First-principles data

1. bcc Fe in Im-3m: r2SCAN elastic constant C12 157.3 GPa, elastic constant C44 104.5 GPa, largest spin moment on one atom 2.806 μB [measured: C12 146.5 GPa (bcc), C44 117.8 GPa (single crystal, 300 K), ordered moment 2.2 μB (for Fe, neutron scattering)]
2. Ta2VRu3Si3 in Amm2, #38: SevenNet-0 (machine-learned potential) (remark: without LO-TO splitting) highest zone-center phonon frequency 435 cm⁻¹
3. NbTa2CN2 in P-6m2, #187: AM05 volume 10.8 Å³ per atom
4. SnSb2O6 in R3, #146, R3 chemical order, 35% hetero-pairs: PBEsol density 5.279 g/cm³, mean distance to the nearest neighbour 2.025 Å, lattice constant a 5.565 Å, lattice constant c 32.24 Å
5. EuCO3 in R3m, at 12 GPa: PET-OMat-S (machine-learned potential) volume 11.1 Å³ per atom
6. LaY3Ni2Si6 in P6/mmm: PBE net magnetic moment 0.00 μB per atom
7. ordered Ga0.5Al0.5P0.5Sb0.5 in P3m1, #156, (0001)-plane biaxial strain: +1%: PBE+D3(BJ) volume 24.9 Å³ per atom
8. Pt2Ni2GeSi3 in Pm, +1.6% biaxial strain in the (001) plane, other dimensions held: PET-OMat-S (machine-learned potential) energy relative to the unstrained cell 7.699 meV/atom, mean in-plane stress, positive in tension 5.231 GPa
9. Li2VSe2 in P-4m2, #115, in the ferromagnetic phase: LDA formation energy -0.74 eV per atom
10. TaN in I41md, #109, (001)-plane biaxial strain: -2%: r2SCAN mean electron effective mass 0.42 electron masses
11. ordered Hg0.5Zn0.5Se0.5Te0.5 in P3m1, #156: r2SCAN (remark: without LO-TO splitting) highest zone-center phonon frequency 204 cm⁻¹
12. ordered Sn1.5Ge0.5SiN4 in Pm, #6, (001)-plane biaxial strain: +2.4%: PBEsol (remark: doubtful) hole mass (harmonic mean over directions) 1.635 m_e
13. BaAl2HfO6 in P4/mmm, #123: MACE-MPA-0 (machine-learned potential) volume 10.8 Å³ per atom
14. GeSb2Te4, sheet, +0.75% biaxial strain in its plane: PBE (remark: doubtful: the gap is so narrow that the bands may be inverted) mean electron effective mass 0.09 electron masses
15. 14H-SiC in P3m1, #156, (10-10)-plane biaxial strain: -1.5%: PBE0@PBE theoretical band gap 3.27 eV [measured: unstrained SiC (6H, P63mc): band gap 3.02 eV (low temperature)]
16. Fe8PtNi3 in P-3m1, #164: PBEsol volume 11.6 Å³ per atom
17. TiSiO4 in Cmmm, #65, -2.25% equibiaxial strain in (010), other strain components zero: PBEsol (remark: without LO-TO splitting) highest zone-center phonon frequency 901 cm⁻¹
18. HfTa3O8 in Cmmm, #65: MACE-MPA-0 (machine-learned potential) shear modulus (Hill average) 74.27 GPa, Young's modulus (Hill average) 205.7 GPa
19. MgMo4Al in C2/m, #12, (001)-plane biaxial strain: +2.4%: PET-OMat-S (machine-learned potential) energy relative to the unstrained cell 12.06 meV/atom, mean in-plane stress, positive in tension 4.858 GPa
20. SiGe in P3m1: PBEsol shear modulus (Hill average) 51.42 GPa, Young's modulus (Hill average) 127.4 GPa, elastic constant C11 153.9 GPa, elastic constant C12 55.66 GPa, elastic constant C13 33.75 GPa
21. LaBiAl2O6 in R32, #155: PBE mean electron effective mass 0.33 electron masses
22. ordered MgSn0.5Si0.5N2 in I-4, #82, uniaxial [001] strain of +1.6%, laterally clamped: LDA theoretical band gap 1.92 eV
23. Ruddlesden–Popper Sr3Ti2O7 in I4/mmm, #139, uniaxial strain ε = -1.6% along [110]: rigid-ion Morse (force field) volume 13.0 Å³ per atom [measured: unstrained Sr3Ti2O7 (I4/mmm): volume 12.92 Å³/atom (diffraction)]
24. Lu2CoC4 in Ibam: PBE largest spin moment on one atom 0.380 μB
25. MgGa2GeN4 in Pmm2, #25, (001)-plane biaxial strain: +1%: PET-MAD-S 1.6 (machine-learned potential) (remark: without LO-TO splitting) highest zone-center phonon frequency 767 cm⁻¹
26. Bi2Se3 in Pnma, #62, (010)-plane biaxial strain: -3%: PBE+D3(BJ) lattice constant a 11.30 Å, lattice constant b 4.218 Å, lattice constant c 11.08 Å, density 8.242 g/cm³, mean distance to the nearest neighbour 2.816 Å, shortest distance from Bi to its first shell of neighbours 2.761 Å [measured: Bi2Se3 (Pnma): a = 11.83, b = 4.09, c = 11.62 Å (diffraction, on the paper's own axes); unstrained Bi2Se3 (paraguanajuatite, R-3m): density 7.68 g/cm³ (single crystal)]
27. tetragonal perovskite KNbO3: PBEsol formation energy -2.64 eV per atom [measured: KNbO3 (orthorhombic perovskite, Amm2): formation enthalpy -1336 kJ/mol (powder, 298 K, oxide melt solution calorimetry with thermochemical cycle)]
28. ZrNbP in Pnma, #62, (001)-plane biaxial strain: -2.4%: PET-MAD-S 1.6 (machine-learned potential) energy relative to the unstrained cell 20.31 meV/atom, mean in-plane stress, positive in tension -8.269 GPa
29. Zn2SSe in P3m1, P3m1 order with 38% unlike pairs: PET-OMat-S (machine-learned potential) volume 21.9 Å³ per atom
30. ordered In0.5Ga0.5P0.5As0.5 in R3m, #160, (0001)-plane biaxial strain: -1.5%: PBE volume 24.5 Å³ per atom
31. Zr3Si3N8 in P-6, #174: r2SCAN theoretical smallest direct gap 2.532 eV
32. ZrGeSi2O8 in I-4, #82: LDA (remark: doubtful: it includes the strain energy of another functional's geometry) formation energy -2.95 eV per atom